DFT results

VFeB2 (Amm2), external pressure of 10 GPa by PET-OMat-S (machine-learned potential) => V/N 8.3 A^3/atom
sudovikovite (PtSe2) by rVV10 => V/N 21.8 A^3/atom [observed: volume = 20.18 Å³/atom (diffraction)]
HgZn2CdTe4 (Pm) by Stillinger-Weber (force field) => V/N 31.0 A^3/atom
InAl2P2As (P3m1) by GFN1-xTB (tight binding) => V/N 23.1 A^3/atom
SrCO3 (R3m), biaxially strained by -0.75% in the (11-20) plane by DFT (r2SCAN) => V/N 12.7 A^3/atom [observed: unstrained SrCO3 (Pnma): volume = 12.76 Å³/atom (diffraction)]
Mg2CdHgZnSe5 (Cm) by DFT (LDA) => V/N 25.7 A^3/atom
Ag2Cu3Zn (P4/mmm) by DFT (r2SCAN) => V/N 13.8 A^3/atom
As4Se5 (P21/m), at 1.5 GPa by HSE06+D3(BJ) => V/N 24.2 A^3/atom
BaTlSe6I (P-6m2) by HISS+SOC => V/N 36.1 A^3/atom
Sn3S5Se (P31m), -1.5% biaxial strain in the (0001) plane by PET-OMAD-S+D3(BJ) (machine-learned potential) => V/N 21.2 A^3/atom
InAgSn8 (C222) by DFT (r2SCAN) => V/N 27.0 A^3/atom
MgZn2O3 (Imm2) by DFT (r2SCAN) => V/N 11.8 A^3/atom
NaCu2VSe4 (P-42m) by PET-OMAD-S (machine-learned potential) => V/N 26.8 A^3/atom
β-cristobalite SiO2 (I-42d), +1% [110] uniaxial strain by BKS (force field) (remark: doubtful) => V/N 17.0 A^3/atom [observed: unstrained SiO2 (P3221): volume = 12.56 Å³/atom (diffraction)]
Mg3TaN3 (Cmcm), -2% biaxial strain in the (100) plane by r²SCAN+SOC => V/N 12.8 A^3/atom
Ti4AgSiN2 (P-6m2) by hybrid DFT (HSE06) => V/N 12.8 A^3/atom
InGaSeTe (P3m1), biaxially strained by -1.5% in the (0001) plane by MACE-MPA-0+D3(BJ) (machine-learned potential) => V/N 29.1 A^3/atom
KRbBi2S4 (C2) by PET-OMAD-S (machine-learned potential) => V/N 30.4 A^3/atom
CsCl2 (C2/m) by DFT (r2SCAN) => V/N 39.2 A^3/atom
RuPt (Pm-3m) by hybrid DFT (HSE06) => V/N 14.5 A^3/atom
In3Al2As3Sb2 (R3m) by DFT (r2SCAN) => V/N 28.8 A^3/atom
LaCuN (P4/nmm) by optPBE-vdW => V/N 17.4 A^3/atom
MoPd3 (P63/mmc) by hybrid DFT (HSE06) => V/N 14.7 A^3/atom
In6AlN7 (R3m) by PET-OMat-S (machine-learned potential) => V/N 15.3 A^3/atom
ScTe (P63/mmc), biaxially strained by +1.6% in the (0001) plane by optB86b-vdW => V/N 25.3 A^3/atom [observed: unstrained ScTe (P63/mmc): volume = 24.71 Å³/atom (293 K, diffraction)]
CaMg2La (Fm-3m) by HISS => V/N 31.9 A^3/atom
Sr4Ti3O10 (I4/mmm), +0.5% biaxial strain in the (001) plane by rigid-ion Morse (force field) => V/N 12.9 A^3/atom
Ge (Pbam) by PET-OMAD-S (machine-learned potential) => V/N 23.8 A^3/atom [observed: Ge (Fd-3m): volume = 22.63 Å³/atom (diffraction)]
MgScCu (P-62m) by MACE-MPA-0 (machine-learned potential) => V/N 18.9 A^3/atom
PbSn3Se4 (Cmmm) by DFT (LDA) => V/N 25.9 A^3/atom
ZnAg6Al (P-6m2) by DFT (r2SCAN) => V/N 16.5 A^3/atom
alpha-cristobalite GeO2 (P41212) by r²SCAN+rVV10 => V/N 14.0 A^3/atom [observed: GeO2 (P42/mnm): volume = 9.26 Å³/atom (diffraction)]